DFT results

1. InLiO2 (space group I-42d, #122): M05 calculated band gap 4.20 eV; vs measured: InLiO2 (I41/amd): optical gap = 4.0 eV (from a Tauc plot, at an unstated temperature, by diffuse reflectance, on a powder)
2. CuFeI4 (space group I-4): HSE06 (remark: not the ground state) calculated band gap 1.50 eV
3. wurtzite BeS, (0001) biaxial strain, ε = +1%: HSE06 calculated band gap 4.79 eV; vs measured: unstrained BeS (F-43m): band gap = 5.5 eV
4. TiAs2O6F2 (space group P-3, #147): evGW0@r2SCAN calculated band gap 6.14 eV